DFT results

Formula & Space group & System & Theory & Remark & Result & measured \\
\hline
GaAlN2 & P3m1 & +2% uniaxial strain along [0001] & PBE+D3(BJ) & - & mean electron mass 0.24 electron masses & - \\
TiN & - & - & PBE & - & density of states within about 0.2 eV of the Fermi level 0.425 states/eV per atom; mean Fermi velocity 7.023 10⁵ m/s; shear modulus (Hill average) 185.1 GPa; Young's modulus (Hill average) 455.2 GPa; elastic constant C11 582.1 GPa; elastic constant C12 129.4 GPa & shear modulus = 176.2 GPa, Young's modulus = 450 GPa (298 K), C11 = 631 GPa (cubic), C12 = 165 GPa (cubic) \\
B1 AgF & - & - & PBEsol & - & mean Fermi velocity 2.166 10⁵ m/s; elastic constant C11 90.02 GPa; elastic constant C12 72.06 GPa; elastic constant C44 -6.77 GPa & - \\
GaTe & - & sheet, -1% biaxial strain in its plane & PET-MAD-S 1.6 (machine-learned potential) & - & lowest optical phonon at the zone centre (negative if imaginary) 44.91 cm⁻¹ & - \\
auricupride (AuCu$_{3}$) & - & - & r2SCAN+SOC & - & energy of formation -0.1 eV per atom & formation enthalpy = -26.8 kJ/mol, or -0.0694 eV/atom (L12) \\
MnRh2Lu & Fm-3m & - & PBEsol & - & density of states within about 0.2 eV of the Fermi level 0.454 states/eV per atom; mean Fermi velocity 3.051 10⁵ m/s; spin polarisation near the Fermi level 45.45 %; shear modulus (Hill average) 56.75 GPa; Young's modulus (Hill average) 152.1 GPa; elastic constant C11 227.1 GPa & - \\
IrNiGe2 & Pmn21 & -2% biaxial strain in the (001) plane & PET-OMat-S (machine-learned potential) & - & volume 15 Å³ per atom & - \\
body-centered cubic Pb & - & - & PBE & - & density 10.88 g/cm³; mean distance to the nearest neighbour 3.450 Å; lattice constant a 3.984 Å; mean distance from the Pb site to its 8 nearest neighbours 3.450 Å & Pb (fcc, Fm-3m): density = 11.4 g/cm³ (298 K) \\
W3Mo5N8 & Pm & - & PBEsol & doubtful: it includes the strain energy of another functional's geometry & energy of formation -0.6 eV per atom & - \\
Sn4Se5S3 & Cm & +1% uniaxial strain along [100] & HSE06@PBE & - & theoretical band gap 1.0 eV & - \\
InYAl2N4 & P-42m & - & PBEsol & without LO-TO splitting & top optical phonon 656 cm⁻¹ & - \\
PtPd$_{2}$NiSi$_{4}$ & Pm & - & PBEsol & - & density of states within about 0.2 eV of the Fermi level 0.273 states/eV per atom & - \\
ordered Ge$_{0.375}$Si$_{0.625}$ & Cm & at 6 gigapascals & r2SCAN & - & lattice constant a 14.22 Å; lattice constant b 3.811 Å; lattice constant c 6.590 Å; density 3.759 g/cm³; mean distance to the nearest neighbour 2.329 Å; shortest distance from Ge to its first shell of neighbours 2.338 Å & - \\
HgZnSSe & R3m & +3% biaxial strain in the (0001) plane & HSE06@PBE & - & theoretical band gap 1.0 eV & - \\
BN & P$\bar{6}$m2 & - & MACE-MPA-0 (machine-learned potential) & - & volume 6 Å³ per atom & BN (F-43m): volume = 5.91 Å³/atom (diffraction) \\
GeIn & Pm-3m & - & PBEsol & - & density 7.133 g/cm³; mean distance to the nearest neighbour 3.049 Å; lattice constant a 3.521 Å; mean distance from the Ge site to its 8 nearest neighbours 3.049 Å & - \\
ordered Ba$_{0.5}$Ca$_{0.5}$ZrO$_{3}$ & Fm$\bar{3}$m & - & PBE & doubtful & density 5.156 g/cm³ & - \\
Sc3AlN4 & R-3m & - & PET-MAD-S 1.6+D3(BJ) (machine-learned potential) & - & volume 10 Å³ per atom & - \\
TaNbN & Cm & +3% equibiaxial strain in (001) & PET-OMAD-S (machine-learned potential) & - & energy relative to the unstrained cell 24.50 meV/atom; mean in-plane stress, positive in tension 9.796 GPa & - \\
LaVO$_{2}$S & P4/mmm & - & PET-OMat-S (machine-learned potential) & - & bulk modulus 125 GPa & - \\
BaSc$_{2}$Zr & P$\bar{6}$m2 & with the lattice vectors of BaY$_{2}$Zr & PBE & - & density of states within about 0.2 eV of the Fermi level 1.604 states/eV per atom & - \\
Nb$_{2}$MoReS$_{8}$ & Pmm2 & under uniaxial strain of -1.6% in the [100] direction & TPSS & - & density of states within about 0.4 eV of the Fermi level 0.245 states/eV per atom & - \\
CdSnAs2 & Aem2 & - & r2SCAN & - & energy of formation -0.2 eV per atom & CdSnAs2 (I-42d): formation enthalpy = -60.7 kJ/mol \\
Nb$_{3}$W$_{3}$Co$_{6}$Pt & Cm & - & r2SCAN & - & density of states within about 0.4 eV of the Fermi level 0.965 states/eV per atom & - \\
HfSn3Se8 & - & sheet & PBEsol & - & lattice constant a 3.768 Å; lattice constant b 13.19 Å; mean distance to the nearest neighbour 2.689 Å; height between the outermost atoms 3.216 Å; shortest distance from Sn to its first shell of neighbours 2.696 Å; longest distance from Sn to its first shell of neighbours 2.757 Å & - \\
ordered Hf$_{0.5}$Ti$_{0.5}$Se$_{1.5}$Te$_{0.5}$ & P2$_{1}$/m & - & SevenNet-0 (machine-learned potential) & doubtful: it includes the strain energy of another functional's geometry & energy of formation -1.1 eV per atom & - \\
NbAg & P4/nmm & - & MS2 & - & density of states within about 0.2 eV of the Fermi level 0.769 states/eV per atom; mean Fermi velocity 4.101 10⁵ m/s & - \\
Sr3V2O8 & R-3m & - & WC & - & energy of formation -3.0 eV per atom & - \\
La$_{2}$CoO$_{4}$ & Cmmm & - & MACE-MPA-0 (machine-learned potential) & not the ground state & volume 14 Å³ per atom & La2CoO4 (Cmce): volume = 13.50 Å³/atom (diffraction) \\
KLaRu$_{2}$S$_{6}$ & P4/mmm & - & MACE-MPA-0 (machine-learned potential) & - & lowest optical phonon at the zone centre (negative if imaginary) -45.76 cm⁻¹ & - \\
N-phase NaNbO$_{3}$ & - & - & MACE-MPA-0 (machine-learned potential) & - & lowest optical phonon at the zone centre (negative if imaginary) 99.60 cm⁻¹ & - \\
CSi$_{7}$ & P3m1 & - & PET-OMat-S (machine-learned potential) & - & volume 18 Å³ per atom & - \\